- TaAu5 in P4/mmm: DFT-PBEsol average volume per atom 17.2 A^3/atom
- W3C in Pnma: DFT-PBEsol (remark: without LO-TO splitting) ω_max(Γ) 684 cm⁻¹
- FeTi2Si2 in C2/m: DFT-HSE06 (remark: doubtful: it includes the strain energy of another functional's geometry) formation energy from the elements -0.52 eV per atom
- antiperovskite Ba3SnO: DFT (LDA) frequency of the lowest Γ-point optical mode (negative values denote imaginary frequencies) 37.51 cm⁻¹
- ScCuGe in P63/mmc: DFT-r2SCAN formation energy from the elements -0.66 eV per atom
- MnAl in P4/mmm, +3% uniaxial strain along [110], other dimensions held: BLYP total magnetic moment per atom 1.14 μB per atom
- CsNa2AsSe4 in I-42m: SCAN+rVV10 effective mass of electrons 0.70 m_0
- GeSe in I4/mmm: DFT-r2SCAN reflectance (589 nm) 71.28 %, k (589 nm) 5.880, refractive index n (λ = 193 nm) 0.718, k (193 nm) 1.339 [observed: GeSe (Pnma): refractive index = 4.25 (at 589 nm)]
- PbBr2 in R-3m: rev-vdW-DF2 calculated direct gap Eg,dir 2.414 eV [observed: PbBr2 (Pnma): band gap = 4.1 eV (8 K, two-photon excitation spectroscopy)]
- ScPt5Sb in P4/mmm, at 3 GPa: DFT-HSE06 average volume per atom 16.9 A^3/atom
- Sn3SeTe2 in P-3m1, on the lattice of Pb3SeTe2: DFT-r2SCAN mean distance to the closest neighbouring atom 3.186 Å, ⟨dNN⟩ (Sn site, 6-fold coordination) 3.209 Å
- LiLaSe2 in R-3m: AM05 Debye temperature from elastic constants 245.1 K
- ordered CsLaS0.5Se1.5 in P3m1: optPBE-vdW bulk modulus B 34 GPa
- CuCoBr2I2 in P1: DFT-r2SCAN total magnetic moment per atom 0.00 μB per atom
- ZnNi3 in I4/mmm, on the lattice of NbNi3: TM total magnetic moment per atom 0.35 μB per atom
- Co2PtCu in P4mm, on the lattice of Co2NiCu: DFT-HSE06 total magnetic moment per atom 0.99 μB per atom
- InGa6N7 in R3m: DFT-r2SCAN reciprocal of the direction-averaged inverse hole effective mass 0.584 m_0
- MnFePtCo in Imm2: DFT (LDA) total magnetic moment per atom 0.00 μB per atom
- Co2Au6Ni in Fmmm: DFT-r2SCAN (remark: doubtful: two programs disagree under PBEsol) lattice parameter along the a axis 4.082 Å, cell parameter along the c axis 11.88 Å
- Hf4FeIr3 in I4/mmm: DFT-PBEsol average volume per atom 16.7 A^3/atom
- Ti6CrWFe4 in I4/mmm: PET-OMat-S (machine-learned potential) Hill shear modulus 77.32 GPa, VRH-averaged elastic modulus E 201.3 GPa, elastic stiffness constant C11 265.1 GPa, elastic stiffness constant C12 139.5 GPa, elastic stiffness constant C13 104.3 GPa, elastic stiffness constant C33 298.5 GPa
- PdNi2AgIn6 in Pm: SevenNet-0 (machine-learned potential) Hill shear modulus 13.49 GPa, VRH-averaged elastic modulus E 38.27 GPa, Poisson's ratio νH in the Hill approximation 0.418, longitudinal sound speed in the polycrystalline material 3.370 km s⁻¹, polycrystalline transverse sound velocity 1.262 km s⁻¹, Debye temperature from elastic constants 157.1 K
- C18H8N4O2 in C2/m, at 2 GPa: HSE06+D3 lattice parameter along the a axis 10.12 Å, unit-cell parameter b 15.71 Å, cell parameter along the c axis 3.616 Å, ρ 1.809 g/cm^3, mean distance to the closest neighbouring atom 1.198 Å, shortest C nearest-neighbour distance 1.081 Å [observed: C18H8N4O2 (C2/m): a = 10.591, b = 16.035, c = 3.802 Å (296 K, X-ray diffraction, on the paper's own axes)]
- Sc4Pd3 in R-3m: SOGGA11 formation energy from the elements -0.79 eV per atom
- Rb2Ag2SnSe4 in C222: PBE0 calculated direct gap Eg,dir 2.445 eV, median photon energy of the optical transitions 7.029 eV
- Rb2VF4 in I4/mmm, spins up-up-down: HLE17 largest local magnetic moment (spin contribution) 2.787 Bohr magnetons
- ordered MgS0.25Se0.75 in Pmn21: DFT-r2SCAN lattice parameter along the a axis 8.333 Å, unit-cell parameter b 7.216 Å, cell parameter along the c axis 6.714 Å, ρ 3.012 g/cm^3, mean distance to the closest neighbouring atom 2.496 Å
- MgGa2Te4 in Ama2: DFT-r2SCAN Hill shear modulus 16.08 GPa, VRH-averaged elastic modulus E 40.73 GPa, Poisson's ratio νH in the Hill approximation 0.267, longitudinal sound speed in the polycrystalline material 3.215 km s⁻¹, polycrystalline transverse sound velocity 1.813 km s⁻¹
- Au2N2C2SO in Pm: rev-vdW-DF2 Hill shear modulus 4.74 GPa, VRH-averaged elastic modulus E 12.77 GPa, Poisson's ratio νH in the Hill approximation 0.346
- CaCuO2 in Cmmm, +0.5% uniaxial strain along [001]: PBEsol+DMFT calculated band-gap energy 1.36 eV [observed: unstrained CaCuO2 (P4/mmm): band gap = 1.5 eV]
- Cr2Ir in Fd-3m: DFT-HSE06 near-Fermi-level density of states (DOS, window half-width ≈ 0.2 eV) 0.473 states/eV per atom
- TiRuO3 in R-3m: PET-OMat-S (machine-learned potential) bulk modulus B 172 GPa